First-principles data

Boltzmann equation in PET-MAD, on a structure that the potential relaxed and DFT didn't gives Cs2O2Sr (Pbcn) (temperature: 300) an isotropic average of the lattice thermal conductivity κl at 300 K from MLP-based BTE calculations of 1.22 W/(m·K), a maximum directional lattice thermal conductivity κ_lat at T = 300 K (BTE with MLIP force constants) of 1.96 W/(m·K), a lattice thermal conductivity along the least conductive direction at 300 K (BTE, machine-learned potential) of 0.79 W/(m·K), a ratio of largest to smallest principal lattice thermal conductivity at 300 K from the phonon Boltzmann equation with a machine-learnt potential of 2.48, a direction-averaged LTC in the isotopically pure limit at 300 K (MLP-based phonon BTE) of 1.22 W/(m·K) and a phonon ⟨Γ/ω⟩ at 300 K (MLIP, BTE) of 5.00 %.
r²SCAN+rVV10 gives Al2Te5Zn4 (I4_1/amd) a magnetic moment per atom of 0.00 Bohr magnetons per atom.
r²SCAN+rVV10 gives Cu(SCN)2 (P-1) a maximum local moment m_max of 0.48 μ_B, a saturation magnetization of 0.00 T and a min(E_non-FM) − EFM of -19 meV per magnetic atom. In the lab, it shows an ordered moment of 0.3 μB (for Cu, at 1.4 K, by neutron diffraction, on a powder).
r²SCAN+U gives O8Si2V3 (Pc) a maximum local moment m_max of 1.94 μ_B, a saturation magnetization of 0.00 T and a min(E_non-FM) − EFM of -93 meV per magnetic atom.
Boltzmann equation in PET-OMat, on a structure that the potential relaxed and DFT didn't predicts that B4LuW (Pbam) (temperature: 300) has an isotropic average of the lattice thermal conductivity κl at 300 K from MLP-based BTE calculations of 30.47 W/(m·K), a maximum directional lattice thermal conductivity κ_lat at T = 300 K (BTE with MLIP force constants) of 34.86 W/(m·K), a lattice thermal conductivity along the least conductive direction at 300 K (BTE, machine-learned potential) of 27.28 W/(m·K), a ratio of largest to smallest principal lattice thermal conductivity at 300 K from the phonon Boltzmann equation with a machine-learnt potential of 1.28, a direction-averaged LTC in the isotopically pure limit at 300 K (MLP-based phonon BTE) of 31.84 W/(m·K) and a phonon ⟨Γ/ω⟩ at 300 K (MLIP, BTE) of 0.41 %.
r2SCAN gives HNb3Zn (P4_2/mmc) a formation energy per atom of -0.07 eV/atom.
r²SCAN+U predicts that Nb3V5O20 (P1) has an ε(0) of 27.6.
r2SCAN predicts that Bi2S2Te (Pnma) has a volume per atom of 29.4 Å^3/atom.
Boltzmann equation in the hybrid HSE06 predicts that Ac3Al4LaO12 (Im-3m) (temperature: 300, grain: 20) has an average lattice thermal conductivity at 300 K from the Boltzmann transport equation (HSE06) of 11.00 W/(m·K), a min. principal κL (300 K, BTE, HSE06) of 11.00 W/(m·K), a highest-to-lowest directional ratio of lattice thermal conductivity κl at 300 K obtained by solving the BTE with HSE06 of 1.00, an average phonon linewidth-to-frequency ratio at 300 K from the Boltzmann transport equation with HSE06 of 1.80 % and an average lattice thermal conductivity at 300 K for a grain size of 20 nm (HSE06) of 6.5 W/(m·K).
r2SCAN predicts that LiS2Sc (R-3m) has a volume per atom of 17.9 Å^3/atom.
r²SCAN+U predicts that MgO4SiV (P4_122) has a mean free path at which the normalized cumulative κph reaches 0.5 at 300 K in r²SCAN+U BTE calculations of 78.9 nm and a r2SCAN+U BTE 4ph share of heat-carrying phonon scattering at T = 300 K of 2.0 %.
HSE06 with spin-orbit coupling gives F3H4NPb (R3c) a HSE06 k-linear spin-splitting coefficient at the CBM of 1.12 eV Å, an overall proportion of CBM spin polarization along one axis from HSE06 of 50 %, a HSE06 lowest direct band gap minus fundamental band gap, both including spin–orbit coupling of 0.03 eV, an overall uniaxial spin fraction at the valence band maximum in HSE06 of 50 %, a valley splitting at the valence band maximum (HSE06) of 0.000 meV and a Rashba character of the spin texture around the conduction band minimum in HSE06 of 100 %.
r2SCAN predicts that Li7NbO6 (R3) has an elastic shear modulus of 62 GPa and a modulus of elasticity of 156 GPa.
r2SCAN predicts that Bi2O12Sr2Ti3Zn (R3) has a magnetic moment per atom of 0.00 Bohr magnetons per atom.
r2SCAN gives C3OSc3Zr (R-3m) an elastic shear modulus of 76 GPa and a modulus of elasticity of 191 GPa.
r2SCAN predicts that LiSc3O (Pm-3m) has a volume per atom of 17.6 Å^3/atom.
Boltzmann equation in PET-MAD, on a structure that the potential relaxed and DFT didn't predicts that Fe3IrLaSb12 (R-3) (temperature: 300) has an isotropic average of the lattice thermal conductivity κl at 300 K from MLP-based BTE calculations of 1.68 W/(m·K), a maximum directional lattice thermal conductivity κ_lat at T = 300 K (BTE with MLIP force constants) of 1.91 W/(m·K), a lattice thermal conductivity along the least conductive direction at 300 K (BTE, machine-learned potential) of 1.56 W/(m·K), a ratio of largest to smallest principal lattice thermal conductivity at 300 K from the phonon Boltzmann equation with a machine-learnt potential of 1.22, a direction-averaged LTC in the isotopically pure limit at 300 K (MLP-based phonon BTE) of 1.68 W/(m·K) and a phonon ⟨Γ/ω⟩ at 300 K (MLIP, BTE) of 1.40 %.
r2SCAN predicts that Co2Fe3NiSi2 (P-4m2) has a maximum local moment m_max of 2.98 μ_B, a saturation magnetization of 1.50 T, an absolute value of the spin polarization at EF of 32 % and a min(E_non-FM) − EFM of 49 meV per magnetic atom.
HSE06 gives B2C2Ca (I4/mcm) a calculated energy gap of 1.00 eV.
r²SCAN+rVV10 predicts that In2(PCl3)(PF6)2 (R3) has a formation energy per atom of -2.27 eV/atom.
r2SCAN predicts that BeGa2O4 (I-4) has a formation energy per atom of -2.22 eV/atom.
phonons at Γ and the response to a field (r²SCAN) gives KInSb3P (Pnma) (temperature: 300, bands: hse06, carriers: electrons, doping: 19) a low-frequency dielectric constant used as input to AMSET of 13.2 and an effective polar optical phonon energy of 17 meV.
HSE06 gives HfO7SrTi2 (I-4m2) a calculated energy gap of 3.45 eV.
r²SCAN, from the optical spectrum predicts that C2Tb3Th (R-3m) has a Drude plasma energy ħω_p of 2.90 eV.
r2SCAN gives AuPt3Sc4 (Im-3m) a volume per atom of 18.1 Å^3/atom.
r²SCAN, for the best-conducting or the mean polarisation predicts that In3Se4 (R-3m) (wavelength: 633, thickness: 10) (remark: above a zero of ε1 at 1.21 eV that is too damped to count) has a lowest plasmon excitation energy (polarization-averaged or polarized along the best-conducting direction) of 15.42 eV.
r2SCAN gives the (2 1 0) surface of Ir2MgO4 (Fd-3m) (remark: may be polar) a surface energy per unit area of 1.66 J m⁻².
Boltzmann equation in r²SCAN, with Be's mass set to 27 predicts that Be2GeN4Si (I-42m) (temperature: 300, mass of: Be, mass: 27.0) has a wave-like tunneling fraction of the lattice thermal conductivity at 300 K from the Boltzmann transport equation in r2SCAN with the mass of one element altered of 0.22 %, a r2SCAN BTE 4ph share of heat-carrying phonon scattering at T = 300 K with mass substitution on one element of 1.7 %, a phonon mean free path at 50% cumulative lattice thermal conductivity at 300 K (BTE, r2SCAN, one element's mass changed) of 240.3 nm, an a-axis lattice thermal conductivity κ_lat at 300 K with mass substitution on one element (r2SCAN, phonon BTE) of 77.10 W/(m·K), a κL along b at 300 K (r2SCAN, phonon BTE, modified mass for one element) of 77.10 W/(m·K) and a κL along c at 300 K (r2SCAN BTE, mass of one atomic species changed) of 66.47 W/(m·K).
self-consistent phonons (a learned potential corrected by r²SCAN+rVV10, on DFT's structure as the potential relaxed it when warm) gives CuNi6O12 (C2/m) (temperature: 600) a σ^A (600 K, SCPH, r2SCAN-corrected MLIP, no zero-point motion) of 0.33.
r²SCAN+rVV10 gives the (1 1 -2) surface of FNO2 (Cc) a surface energy per unit area of 0.12 J m⁻².
r2SCAN gives Si-III a magnetic moment per atom of 0.00 Bohr magnetons per atom.
r2SCAN gives Ga2GeN4Zn (I-42m) a clamped-ion permittivity ε∞ computed with the r2SCAN functional of 5.56.